Within PET-OMat-S (machine-learned potential), La2NiO4 [Fmmm, No. 69] (+3% shear strain between [110] and [001]) is found to have a strain energy per atom of 2.465 meV atom⁻¹ and a τ_shear of 1.893 GPa. Within GGA-PBE, CdSnTe3 [R3m, No. 160] (+4.5% uniaxial strain along [1-100]) is found to have a unit-cell edge length a of 4.526 Å, a lattice constant c of 27.35 Å, a density ρ of 6.501 g cm⁻³, a ⟨dNN⟩ of 2.997 Å, a smallest first-neighbour distance of cadmium of 2.924 Å and a maximum distance from Cd to its first-shell neighbors of 3.339 Å. Within PBE+D3(BJ), LiTi3Se6 [P-3m1] (+1.2% biaxial strain in the (0001) plane) is found to have a density of electronic states g(E) within roughly 0.2 eV on either side of the Fermi level of 0.446 states/eV per atom, a strain energy per atom of 2.524 meV atom⁻¹ and a mean in-plane stress σ∥ (positive = tensile) of 1.707 GPa. YScAlN3 [Amm2, No. 38] was studied in HSE, where its calculated direct band gap equals 1.563 eV. stishovite (SiO2) [P42/mnm, No. 136] was studied in HSE06@PBE, where its calculated band gap equals 7.16 eV. As measured, SiO2 (P42/mnm) has an optical gap of 8.75 eV (single crystal, 290 K, optical absorption threshold). Within PET-OMat-S (machine-learned potential), Pt3Co5Si8 [Cm] is found to have a lowest ω_opt(Γ) (< 0 if imaginary) of 39.83 cm⁻¹. Within GGA-PBEsol, RbLaSn2O6 [P4/mmm] (+0.75% biaxial strain in the (100) plane) is found to have a conduction-band effective mass of 0.19 m0. Pb2AlNbO6 [P4/mmm, No. 123] (+0.5% biaxial strain in the (001) plane) was studied in PET-OMAD-S+D3(BJ) (machine-learned potential), where its strain energy per atom equals 0.669 meV atom⁻¹ and its mean in-plane stress σ∥ (positive = tensile) equals 1.771 GPa. Within GGA-PBEsol, SrO2 [I4/mmm, No. 139] (on the lattice of BaO2) is found to have a lowest ω_opt(Γ) (< 0 if imaginary) of -211.7 cm⁻¹, an average high-frequency dielectric constant of 3.284, an isotropically averaged refractive index n(λ → ∞) of 1.812 and a signed birefringence (nε − nω) of 0.084. Mo3WS8 [Imm2, No. 44] (+0.5% biaxial strain in the (010) plane) was studied in PET-OMAD-S+D3(BJ) (machine-learned potential), where its V/N equals 16.5 Å³/atom. CaMn2O4 [C2/c] was studied in GGA-PBE, where its enthalpy of formation equals -2.11 eV atom⁻¹. GaAlSb2 [Cm, No. 8] (+3% uniaxial strain along [010]) was studied in GGA-PBE, where its strain energy per atom equals 5.845 meV atom⁻¹ and its tension-positive uniaxial stress equals 2.129 GPa. Within GGA-PBE, LuIn3 [Pm-3m, No. 221] is found to have a νH of 0.312, a polycrystalline longitudinal sound velocity of 3.135 km/s, a S-wave velocity of the polycrystalline material of 1.639 km/s and an elastic-constant Debye temperature TD of 187.8 K. When it is measured, the Debye temperature is 151 K (AuCu3 type, single crystal, Bloch-Grüneisen fit to resistivity). Within GGA-PBE, In4GaAlSb6 [Pm, No. 6] is found to have a V/N of 34.3 Å³/atom. zinc-blende CdS [F-43m] (+3% uniaxial strain along [001]) was studied in GGA-PBEsol, where its V/N equals 24.9 Å³/atom. Experimentally, unstrained CdS (F-43m) has a volume of 24.81 Å³/atom (diffraction). Within GGA-PBEsol, KLiH2S2 [P-4m2, No. 115] (at 4 GPa) is found to have a lowest ω_opt(Γ) (< 0 if imaginary) of -315.5 cm⁻¹.